r2SCAN+rVV10 predicts that GeHfV in No. 139 has an average volume per atom of 16.3 Å³ per atom.
RPBE harmonic vibrations gives the Pd3Zn/Rh(111) system at a strain of −1% and a temperature of 285 °C a ν(M–CO) of atop CO of 413 1/cm and an atop CO C-O stretch of 2052 1/cm.
r2SCAN+rVV10 predicts that the (111) surface plane of CsPdTe in No. 12 has a γ_surf of 0.35 J/m².
r2SCAN+rVV10 gives C8Cs3 in No. 166 a calculated E_gap of 0.00 eV.
r2SCAN gives HORb in No. 36 a volumetric mass density of 3.61 g/cm³, an energy relative to competing phases of -193 meV atom⁻¹ and a cohesive energy of the solid of 3.37 eV per atom. When HORb (P21/m) is measured, the density is 3.203 g/cm³ (284 K).
r2SCAN+rVV10 gives Cs2O2Pb in No. 14 an average volume per atom of 27.5 Å³ per atom.
Our DFT code (PBE-D3) gives ATO-type SiO2 containing 6 bridging CH2 groups an optical refractive index of 1.545, a zero-frequency dielectric constant of 3.86 and a density (calc.) of 1.86 g/cm³.
r2SCAN gives PPrS in No. 62 (remark: 4f moments left out) a total magnetic moment per atom of 0.00 μ_B/atom.
r2SCAN gives CaLi6N4Th in No. 10 a calculated E_gap of 2.11 eV.
RPBE predicts that the (001) surface plane of PaSbZr in No. 139 has a DFT-RPBE energy of side-by-side CH4 dissociation products of 0.05 eV.
Our DFT code (LDA, rigid bands) gives CN|Si6|H at −3% strain with 4.5×10¹² electrons per cm² a Stark-effect gap shift ΔEg of -62 meV, an applied gate voltage of -3.54 V and a capacitive equivalent thickness of 2.00 nm.
band alignment in G0W0 (on r2SCAN's bands) predicts that the (0001) surface plane of Cl6Li2Pb in No. 162 has a G0W0 ionization potential of 9.81 eV and an electron affinity χ of the lowest-energy surface from G_0W_0 of 6.03 eV.
r2SCAN+rVV10 gives YOCl in R-3m an average volume per atom of 19.2 Å³ per atom. When YOCl (P4/nmm) is measured, the volume is 16.75 Å³/atom (diffraction).
r2SCAN predicts that the (10-11) surface plane of GeLaNi in No. 187 (no spin) has a γ_surf of 1.04 J/m².
VASP (PBEsol with hybrid band edges) gives Al-doped Ge with a doping level of 10^19.7 cm⁻³ and a growth temperature of 800 °C (remark: in holes, at the solubility limit) a log10 of the doping limit in cm⁻³ of 20.35.
HSE06 predicts that Ba2BrCuO2 in No. 59 has a calculated E_gap of 3.72 eV.
r2SCAN predicts that FNZr in No. 59 has a volumetric mass density of 5.28 g/cm³, an energy relative to competing phases of 88 meV atom⁻¹ and a cohesive energy of the solid of 6.52 eV per atom.
a learned potential, which relaxed it where DFT didn't gives Ba3In2N2 in No. 63 a volume after relaxation with a machine-learning potential only of 28.60 Å³ per atom, an energy of formation from structural optimisation using only a machine-learning force field of -0.490 eV per atom and a distance to the convex hull for the structure optimised solely with a machine-learnt potential of 55 meV atom⁻¹.
PBE predicts that the (01-12) surface of CaNb2CN2 in P-3m1 has a work function of 2.69 eV.
r2SCAN predicts that As2Ni3Pb2 in No. 164 has a formation energy per atom of -0.15 eV per atom.
r2SCAN+rVV10 predicts that CoKS2 in No. 194 has a volumetric mass density of 3.73 g/cm³ and a cohesive energy of the solid of 3.84 eV per atom.
G0W0@r2SCAN gives I2Te2Th in No. 12 a calculated Eg^QP (G₀W₀) of 1.78 eV.
r2SCAN gives CdCl4O2Tl2 in No. 12 an ε∞ (r2SCAN) of 4.11.
HSE06 gives KO5Tl3U in No. 11 a calculated E_gap of 2.87 eV.